compound & space group & system & theory & cell volume per atom [Å³/atom] & lab value \\
\hline
In$_{4}$PAs$_{2}$Sb & Pmm2 & -1.2% (001) biaxial strain & PET-OMat-S (machine-learned potential) & 30.1 & - \\
ScGaSi$_{2}$O$_{7}$ & C2 & - & DFT-PBEsol & 10.9 & - \\
GeSi$_{3}$ & R3m & -1.2% (0001) biaxial strain & MACE-MPA-0 (machine-learned potential) & 20.7 & - \\
Ge$_{2}$BiSb$_{3}$Te$_{8}$ & Cm & under an applied pressure of 4 GPa & rev-vdW-DF2 & 29.4 & - \\
CdGeAs4N2 & P-6m2 & - & DFT-PBEsol & 16.5 & - \\
InScAlN$_{3}$ & P3m1 & - & PET-MAD-S 1.6 (machine-learned potential) & 10.7 & - \\
vanadium diphosphide & P6/mmm & - & vdW-DF-cx & 13.0 & - \\
rock-salt CaO & Fm-3m & at 3 GPa & rigid-ion Morse (force field) & 13.3 & CaO (Fm-3m) at ambient pressure: volume 13.91 Å³/atom (diffraction) \\
wurtzite lithium bromide & P6$_{3}$mc & ε_[1$\bar{1}$00] = -1.5%, uniaxial & PET-MAD-S 1.6 (machine-learned potential) & 24.8 & unstrained LiBr (Fm-3m): volume 20.81 Å³/atom (diffraction) \\
BiSbSTe$_{2}$ & R3m & +2% (0001) biaxial strain & PBE+D3(BJ) & 29.9 & - \\
AlPb2NbO6 & Amm2 & Amm2 order with 67% unlike pairs & DFT-PBE & 12.6 & - \\
zinc-blende gallium nitride & F$\bar{4}$3m & ε_[111] = -1.5%, uniaxial & DFT (LDA) & 11.0 & unstrained GaN (P63mc): volume 11.52 Å³/atom (diffraction) \\